## CuBiSCl2 (Cmcm), uniaxially strained by -1% along [100]
LDA results
volume: 20.3 Å³/atom
experiment: unstrained CuBiSCl2 (Cmcm): volume = 21.81 Å³/atom (diffraction)

## LuSc3Ga2Al2O12 (R3), uniaxially strained by +2.4% along [0001]
SevenNet-0 (machine-learned potential) results
volume: 10.8 Å³/atom

## ordered NiGe0.25Si0.75 (R3), uniaxially strained by -1.2% along [1-100]
MACE-MPA-0 (machine-learned potential) results
volume: 11.6 Å³/atom

## Au3Cu5Sb8 (P-3m1), under biaxial strain of -2% in the (0001) plane
MACE-MPA-0 (machine-learned potential) results
volume: 21.3 Å³/atom

## Fe2CoCu (P4/mmm)
PET-OMat-S (machine-learned potential) results
volume: 11.5 Å³/atom

## Si
modified Tersoff (force field) results
volume: 20.1 Å³/atom
experiment: volume = 20.02 Å³/atom (300 K, diffraction)

## Fe5Ni (P-3m1)
EAM (force field) results
volume: 11.7 Å³/atom

## beta-Ge3N4 (P63/m), started as P63
r²SCAN+rVV10 results
volume: 12.5 Å³/atom

## Cu3In2AlO6 (C2/m), at 12 GPa
SevenNet-0 (machine-learned potential) results
volume: 11.8 Å³/atom

## Ag (R-3m)
SCC-DFTB (tight binding) results
volume: 19.3 Å³/atom
experiment: Ag (Fm-3m): volume = 16.87 Å³/atom (diffraction)

## Cu (I4/mmm)
MACE-MPA-0 (machine-learned potential) results
volume: 12.1 Å³/atom
experiment: Cu (Fm-3m): volume = 11.81 Å³/atom (diffraction)

## W3Ag (P2/m)
PBE results
volume: 16.4 Å³/atom

## Hf2TiNbSi4 (Pmmm)
PBEsol results
volume: 15.9 Å³/atom

## TaSbO5 (Cmcm)
PBEsol results
volume: 13.7 Å³/atom

## ordered Si0.5Sn0.5 (P63mc), under biaxial strain of +0.5% in the (0001) plane
optB88-vdW results
volume: 28.8 Å³/atom

## L21 TiAlRu2
MACE-MPA-0 (machine-learned potential) results
volume: 14.3 Å³/atom